First-principles data

| crystal | space group | system | functional | volume [Å³/atom] | experiment |
|---|---|---|---|---|---|
| Ca4Y2Pb2CO | P4/mmm | - | revTPSS | 23.3 | - |
| VS3 (vanadium sulfide) | P1, no. 1 | - | r²SCAN | 22.2 | - |
| Ge4SiO4Se6 | I-4, no. 82 | - | r²SCAN | 28.7 | - |
| Li7I8 (lithium iodide) | C2/m, no. 12 | - | r2SCAN+D4 | 28.0 | - |
| InAlSe3 | Cmc21 | - | rev-vdW-DF2 | 26.0 | - |
| BiMgAlS4 (bismuth magnesium aluminum sulfide) | P4/nnc, no. 126 | - | r²SCAN | 23.0 | - |
| Ba3LaZr2Ti2N8 | P4mm, no. 99 | - | r2SCAN+rVV10 | 16.3 | - |
| ZrTi intermetallic | Pmma, no. 51 | - | GGA-PBEsol | 19.6 | - |
| BiSb3SiTe3 | P-31m, no. 162 | spin-unpolarized | r2SCAN+rVV10 | 34.0 | - |
| Sc3NbBe4Si4 (scandium niobium beryllium silicide) | P-3m1, no. 164 | - | r²SCAN | 14.4 | - |
| IrGe (iridium germanide) | P6_3/mmc, no. 194 | - | r²SCAN | 16.2 | IrGe (Pnma): volume = 15.37 Å³/atom (diffraction) |
| Ge2WO6 | Cc, no. 9 | - | r2SCANh | 12.2 | - |